DFT results

wurtzite GaP [P63mc]
functional: PET-MAD-S 1.6 (machine-learned potential)
VRH shear modulus G: 50.42 GPa
modulus of elasticity (Hill average): 124.9 GPa
E − EZB: 7.94 meV/atom
Hill-averaged Poisson ratio: 0.239
estimated Vickers hardness (empirical correlation): 7.613 GPa
polycrystalline longitudinal sound velocity: 5.963 km/s
experiment: GaP (F-43m): shear modulus 56.5 GPa, Young's modulus 139 GPa (polycrystal, 298 K), Poisson's ratio 0.305 (298 K), Knoop hardness 945 kgf/mm² (300 K), longitudinal speed of sound 6.3 km/s

beta-gallium nitride, +2.25% uniaxial strain along [111]
functional: Tersoff (force field)
mean atomic volume: 12 Å³/atom
experiment: unstrained GaN (P63mc): volume 11.52 Å³/atom (diffraction)

MgGe2SnO5 [P3m1]
functional: rVV10
average DOS within approximately ±0.2 eV of the Fermi level: 0.086 states/eV per atom

BaCdC2O6 [R-3m]
functional: MACE-MPA-0 (machine-learned potential)
mean atomic volume: 14 Å³/atom

rocksalt mercury sulfide
functional: DFT (r2SCAN)
average DOS within approximately ±0.2 eV of the Fermi level: 0.439 states/eV per atom
mean magnitude of the group velocity on the Fermi surface: 5.202 10⁵ m/s
energy relative to the P63mc (form 1) phase: 148.0 meV/atom

W2Mn3Si [P63/mmc], spins alternating (0001) planes
functional: DFT (r2SCAN)
average DOS within approximately ±0.4 eV of the Fermi level: 0.663 states/eV per atom
largest on-site spin moment: 1.894 μ_B

MgTiO3 [P4mm], at 10 GPa
functional: WC
calculated Eg: 2.6 eV
experiment: MgTiO3 (R-3) at ambient pressure: band gap 3.7 eV (298 K)

Sb2Se [I4_1/amd]
functional: DFT-PBEsol
calculated Eg: 0.0 eV